Computed values

Experimentally, CdAg (Pm-3m) has a volume of 18.46 Å³/atom (diffraction). We ran PET-OMAD-S (machine-learned potential) on CdAg (Pm-3m) and found that its V/N is 18.1 Å^3/atom. Experiment gives Cr (Im-3m) a volume of 11.99 Å³/atom (diffraction). When bcc elemental chromium is calculated with DFT (LDA), the V/N is 10.9 Å^3/atom. As measured, Al (Fm-3m) has a volume of 16.60 Å³/atom (diffraction). We ran DFT-r2SCAN on aluminium and found that its V/N is 15.9 Å^3/atom. We ran PET-OMAD-S+D3(BJ) (machine-learned potential) on MgZnTe2 (P63mc) and found that its V/N is 29.4 Å^3/atom. In the lab, Cd (P63/mmc) shows a volume of 21.59 Å³/atom (diffraction). We ran DFT-PBEsol on hcp elemental cadmium and found that its V/N is 21.3 Å^3/atom. Measurements on TiO2 (I41/amd) find a volume of 12.01 Å³/atom (diffraction). We ran PET-MAD-S 1.6 (machine-learned potential) on anatase TiO2 (I41/amd) and found that its V/N is 11.3 Å^3/atom. When SrCl2 (Fm-3m) is measured, the volume is 28.30 Å³/atom (diffraction). We ran DFT-PBEsol on fluorite-type strontium dichloride and found that its V/N is 27.6 Å^3/atom. When Ca3AsCl3 (Pm-3m) is calculated with SCAN, the V/N is 26.9 Å^3/atom. When ordered Sn0.5Ge0.5 (F-43m) (-3% equibiaxial strain in (001)) is calculated with DFT-r2SCAN, the V/N is 27.7 Å^3/atom. When HgZnAs (F-43m) is calculated with DFT-PBEsol, the V/N is 21.9 Å^3/atom. When HgSe (F-43m) is measured, the volume is 28.07 Å³/atom (diffraction). We ran PET-OMAD-S (machine-learned potential) on zincblende mercury(II) selenide (F-43m) and found that its V/N is 28.8 Å^3/atom. In the lab, V (Im-3m) shows a volume of 13.86 Å³/atom (diffraction). We ran DFT-r2SCAN on bcc vanadium metal and found that its V/N is 13.5 Å^3/atom.